DFT results

[SevenNet-0 (machine-learned potential)] scandium niobate (ScNbO4) (space group P-4m2, no. 115): atomic volume = 10.7 A^3/atom
[MACE-MPA-0 (machine-learned potential)] La2FeRhGe4 (lanthanum iron rhodium germanide) (space group Amm2, no. 38): atomic volume = 20.5 A^3/atom
[r²SCAN] SbNiF6 (space group R-3, no. 148): atomic volume = 13.8 A^3/atom
[PET-OMAD-S (machine-learned potential)] Ag6Ge2O7 (space group P21): atomic volume = 14.2 A^3/atom; vs expt.: volume 14.50 Å³/atom (diffraction)
[r²SCAN] Cd2OTe (space group I-42d), -0.75% biaxial strain in the (100) plane: atomic volume = 23.9 A^3/atom
[r²SCAN] In2Al5As6Sb (space group R3m, no. 160): atomic volume = 25.2 A^3/atom
[PET-MAD-S 1.6 (machine-learned potential)] In5CuSe6S2 (space group R3m, no. 160): atomic volume = 24.5 A^3/atom
[PET-OMat-S (machine-learned potential)] Mg2P2O7 (space group P21/c): atomic volume = 10.9 A^3/atom; vs expt.: Mg2P2O7 (C2/m): volume 10.69 Å³/atom (diffraction)